DFT results

zinc silicon nitride (11-20) surface (R3m), 4.6 Å film; optB88-vdW; ionization potential (IP): 5.6 eV
SnMoS2Se2 (Pm), sheet, 1 layer; PET-OMAD-S (machine-learned potential) (remark: doubtful: it includes the strain energy of another functional's geometry); ΔEf: -0.3 eV/atom
antimony trisulfide (R-3m), sheet, 2 layers; HSEsol; ionization potential (IP): 6.0 eV
Ta2NbGe3Si3 (C2); PBE; V/N: 16 Å³ per atom
rock-salt lanthanum monoselenide (110) surface, 8.5 Å film; LDA; average nearest-neighbor distance: 2.927 angstrom; film thickness t from the outermost nuclear positions: 6.477 angstrom; closest atom–atom distance: 2.862 angstrom
BiSb3Se2S4 (Cm); PET-OMAD-S+D3(BJ) (machine-learned potential); bulk modulus B0: 47 GPa
pyrite-type palladium diselenide (001) surface, 9.3 Å film; PBEsol; work function Φ: 4.8 eV; vs expt.: PdSe2 (puckered pentagonal layered, Pbca): work function 4.88 eV (film, 20 layers, Kelvin probe force microscopy)
Ga4TeSe3 (P2/m); PBE+D3(BJ) (remark: doubtful); average electron effective mass: 0.13 m₀
In4Ga2P3As3 (P1), neutral Ga_{As} (next to 3 Ga and 1 In), 24-atom cell, from the pure elements; PBEsol (remark: doubtful); E_form: 1.6 eV
MgZn2As2P4 (P-42m), neutral V_{Zn}, 36-atom cell; LDA; DOS within ~0.4 eV of EF: 0.417 states/eV per atom
Pb5S4Se (C2/m); PBE; lowest optical phonon frequency at Γ (imaginary shown as negative): 33.08 1/cm
LiAlO2 (P41212), (001) surface, 7.8 Å film; LAK (remark: doubtful: it includes the strain energy of another functional's geometry); surface energy per unit area: 1.9 J/m²